Calculated properties

barium magnesium fluoride (BaMgF4) (Cmc2_1) was studied in r2SCAN (remark: of the electrons alone, at long wavelengths), where its optical refractive index equals 1.49 and its birefringence Δn equals 0.0277. Experiment gives it a refractive index of 1.467 (at 530 nm, middle principal value). Within r2SCAN, benitoite (BaTiSi3O9) is found to have a binding energy per atom relative to free atoms of 6.49 eV per atom. Within HSEsol, tetragonal scheelite bismuth vanadate (I4_1/a) is found to have a static dielectric constant κ of 81. When BiVO4 (monoclinic scheelite) is measured, the static permittivity is 68 (ceramic, at microwave frequency). CsErZnTe3 (Cmcm) was studied in AM05, where its a-axis lattice constant equals 4.343 Å, its length of lattice vector b equals 17.195 Å and its c-axis length equals 11.477 Å. Experiment gives it a = 4.36, b = 16.706, c = 11.534 Å (153 K, diffraction, on the paper's own axes). Within HSE06+D3, Mg7Si4O14(OH)2 (C2) is found to have an incompressibility of 155 GPa. Experimentally, Mg1.75SiH0.5O4 (alloy, wadsleyite, Imma) has a bulk modulus of 153 GPa (single crystal, hydrous; K0' fixed at 4, single-crystal X-ray diffraction). NaAsS2 (P2_1/c) was studied in PBE0, where its cell volume per atom equals 24 A^3/atom. When NaAsS2 (P21/c) is measured, the volume is 23.00 Å³/atom (diffraction). hexagonal cadmium sulfide was studied in HSE06, where its incompressibility equals 59 GPa. When it is measured, the bulk modulus is 59 GPa (hexagonal, polycrystal, 293 K). yellow-phase cesium lead iodide was studied in RPBE, where its cell volume per atom equals 55 A^3/atom. Experiment gives it a volume of 44.51 Å³/atom (295 K, diffraction). hcp holmium was studied in r2SCAN, where its isotropic modulus of rigidity equals 30.6 GPa, its polycrystalline Young's modulus E equals 74.5 GPa, its Poisson coefficient ν in the isotropic approximation equals 0.216, its stiffness matrix element C11 equals 87.7 GPa, its stiffness matrix element C12 equals 30.1 GPa and its stiffness matrix element C13 equals 17.6 GPa. In the lab, it shows a shear modulus of 26.3 GPa (CRC handbook value), a Young's modulus of 64.8 GPa (hcp, 300 K), a Poisson's ratio of 0.231 (polycrystal, 295 K), a C11 of 76.5 GPa (hexagonal, single crystal, 298 K), a C12 of 25.6 GPa (hexagonal, single crystal, 298 K) and a C13 of 21.5 GPa (hcp, 300 K). iridium trisilicide (IrSi3) (P6_3mc) was studied in PBE0, where its formation energy per atom equals 0.1 eV per atom. skutterudite cobalt triphosphide was studied in LAK, where its formation energy per atom equals -0.3 eV per atom. Experimentally, it has a formation enthalpy of -48.9 kcal/mol, or -0.53 eV/atom (298 K). orthorhombic barium orthosilicate (based on the r2SCAN crystal structure) was studied in G0W0@r2SCAN, where its calculated bandgap equals 7.4 eV. B2 cesium auride was studied in LDA, where its formation energy per atom equals -0.2 eV per atom. BeAlSiO4(OH) (P21/c) was studied in rev-vdW-DF2, where its stiffness matrix element C33 equals 304 GPa, its stiffness matrix element C44 equals 102 GPa and its stiffness matrix element C66 equals 76.5 GPa. rocksalt potassium fluoride was studied in r2SCAN+D3, where its formation energy per atom equals -3.0 eV per atom. In experiments on it, the formation enthalpy is -567 kJ/mol (298.15 K, National Bureau of Standards evaluated thermochemical data). Within PBE, thorium oxysulfide (ThOS) (P4/nmm) is found to have a calculated bandgap of 1.1 eV. In experiments on ThOS (P4/nmm), the band gap is 2.22 eV (single crystal, single-crystal optical absorption).